Calculated properties

Within SCAN, tetragonal NbTiSr2O6 [I4/m] is found to have a density of states N(E) averaged over approximately E_F ± 0.4 eV of 0.220 states/eV per atom.
Measurements on In0.4Ga0.6N (alloy, P63mc) find a band gap of 2.05 eV (film, optical transmission). A neutral Ga-on-In antisite defect (site 1 of 2) in rhombohedral ordered In0.4Ga0.6N [R3m] (cell size N_atoms = 30) was studied in GGA-PBEsol, where its computed largest spacing between adjacent energy levels near the Fermi level equals 0.300 eV and its computed energy separation between the highest filled and lowest empty states equals 0.300 eV.
Within LDA, the (001) surface of CaBi2 [Cmcm] (4.5 Å film) is found to have a density of states N(E) averaged over approximately E_F ± 0.2 eV of 0.895 states/eV per atom.
A sheet of trigonal Mo2ZrO8 [P-3m1] (2 monolayers) was studied in PBE0@PBE, where its ionisation energy equals 10.38 eV.
In experiments on FeNi (P4/mmm), the volume is 11.49 Å³/atom (diffraction). orthorhombic FeNi [Pmmn] was studied in LDA, where its volume per atom equals 10.4 Å^3/atom.
monoclinic ordered Zn0.25Cd0.75Se0.5S0.25Te0.25 [Pm] was studied in r²SCAN, where its electron effective mass equals 0.11 m₀.
Within HSE, the (11-20) facet of rhombohedral ordered In0.8Al0.2P0.6As0.4 [R3m] (t_film = 8.4 Å) is found to have an ionisation energy of 5.62 eV.
The (11-20) facet of trigonal MoTaCN [P3m1] (t_film = 8.8 Å) was studied in GGA-PBE (remark: doubtful), where its DOS(E_F) equals 0.334 states/eV per atom.
Within GGA-PBEsol, orthorhombic Sc3Y2N5 [Immm] is found to have a formation enthalpy of -1.96 eV/atom.
A neutral In-on-Al antisite defect in rhombohedral AlInO3 [R32] (relative to the pure elements, supercell of 40 atoms) was studied in r²SCAN (remark: doubtful: it includes the strain energy of another functional's geometry), where its ΔE_f equals 3.45 eV.
A sheet of FeSe was studied in GGA-PBEsol (remark: doubtful), where its WF equals 4.42 eV.
orthorhombic VWC2 [Pmm2] was studied in MACE-MPA-0 (machine-learned potential), where its formation enthalpy equals -0.18 eV/atom.
Measurements on CdO (Fm-3m) find a volume of 12.95 Å³/atom (diffraction). Within GGA-PBE, cubic CdO [Fm-3m] is found to have a volume per atom of 13.7 Å^3/atom.
tetragonal ordered Zr0.75Ti0.25O2 [I-42m] was studied in GGA-PBEsol (remark: doubtful: the cell and its end members may not have kept one structure), where its energy of mixing ΔE_mix (reference states: ZrO2 and TiO2, both in space group P42/nmc) equals -23.63 meV per atom.
The (11-20) facet of CuPt-type In0.5Al0.5P (t_film = 6.0 Å) was studied in LDA, where its ionisation energy equals 5.65 eV.
A neutral Rb-on-Cs antisite defect in cubic SnRbCsI6 [F-43m] (relative to the pure elements, supercell of 36 atoms) was studied in LDA (remark: doubtful: it includes the strain energy of another functional's geometry), where its ΔE_f equals 0.36 eV.
Within GGA-PBE, the (010) facet of monoclinic VHfO4 [Pc] (t_film = 4.9 Å) is found to have an EA of 4.97 eV.
Within LDA, an As-for-Ge substitution (site 1 of 5) in rhombohedral Ge5Si9 [R3m] (site fraction 1/15) (remark: doubtful: it includes the strain energy of another functional's geometry) is found to have a substitution energy of 0.57 eV.
As measured, SnO (P4/nmm) has an electron affinity of 3.8 eV (printed film about 4 nm thick, UPS). Within PBE+D3(BJ), a sheet of α-SnO [P4/nmm] (2 monolayers) is found to have an EA of 3.48 eV.
tetragonal ordered Hf0.5Ti0.5O2 [I-4m2] was studied in PBEsol+U (remark: doubtful), where its m_h* (harmonic average over directions) equals 2.582 m₀.
The (11-20) facet of hexagonal Ca3S2Se [P-6m2] (t_film = 4.0 Å) was studied in HSE06@PBE, where its ionisation energy equals 5.90 eV.
The (100) facet of monoclinic InSc2N3 [C2/m] (t_film = 6.8 Å) was studied in GGA-PBEsol, where its ionisation energy equals 4.07 eV.
A neutral As vacancy (site 2 of 5) in monoclinic ordered In0.4Ga0.6As [Cm] (relative to the pure elements, supercell of 30 atoms) was studied in revPBE (remark: doubtful: it includes the strain energy of another functional's geometry), where its ΔE_f equals 1.75 eV.
The (110) facet of tetragonal VNbO4 [I41md] (t_film = 9.4 Å) was studied in HSE, where its largest local magnetic moment (spin contribution) equals 1.450 μB.
Within HSE, the (11-20) facet of rhombohedral ordered ZnS0.5Se0.5 [R3m] (t_film = 7.8 Å) is found to have an EA of 3.17 eV.
Within PET-MAD-S 1.6 (machine-learned potential), the (11-20) facet of trigonal ordered In0.5Al0.5P0.5As0.5 [P3m1] (t_film = 10.3 Å) is found to have a surface formation energy of 0.63 J m⁻².
Within GGA-PBE, the (100) facet of orthorhombic CsO3Cl [Pmn21] (t_film = 6.6 Å) is found to have an average distance from each atom to its closest neighbor of 1.841 Å, a film thickness (nucleus to nucleus) of 5.339 Å and a minimum nearest-neighbour distance of 1.504 Å.
The (100) facet of tetragonal GaPO4 [I-4] (t_film = 4.9 Å) was studied in WC (remark: doubtful: it includes the strain energy of another functional's geometry), where its surface formation energy equals 0.90 J m⁻².
Experiment gives AlSb (F-43m) a band gap of 1.6 eV (sphalerite, 298 K). B3 AlSb was studied in WC, where its computed E_gap equals 1.17 eV.
The (010) facet of orthorhombic ordered PdSi0.5Ge0.5 [Pmc21] (t_film = 6.2 Å) was studied in r²SCAN, where its density of states N(E) averaged over approximately E_F ± 0.2 eV equals 0.432 states/eV per atom.
Within TPSS, the (110) facet of cubic H4NBr [P-43m] (t_film = 14.0 Å) is found to have a computed E_gap of 4.06 eV.
Experiment gives Ca2Si (Pnma) a band gap of 0.9 eV (298 K). cubic Ca2Si was studied in GGA-PBE, where its computed E_gap equals 0.56 eV.